Simulation summary

In3GaP2As2 [Cm], -1% uniaxial strain along [010]; MACE-MPA-0 (machine-learned potential); V/N: 27 A^3/atom
Pb3ZrHf2O9 [P-3m1, no. 164]; MACE-MPA-0 (machine-learned potential); V/N: 15 A^3/atom
MnFeNi6 [P4/mmm, no. 123]; MEAM (force field); V/N: 11 A^3/atom
Ba2HfZrO6 [P4/mmm, no. 123], under 1.5 GPa pressure; revPBE; V/N: 15 A^3/atom
KCo2Mg9 [P6/mmm, no. 191]; DFT (LDA); V/N: 23 A^3/atom
ZnSnO2 [P4mm, no. 99]; DFT (LDA); V/N: 14 A^3/atom
Ru [Fm-3m]; DFT (r2SCAN); V/N: 14 A^3/atom; vs expt.: Ru (P63/mmc): volume = 13.55 Å³/atom (diffraction)
SnSi2Ge3 [Cm]; DFT-PBE; V/N: 24 A^3/atom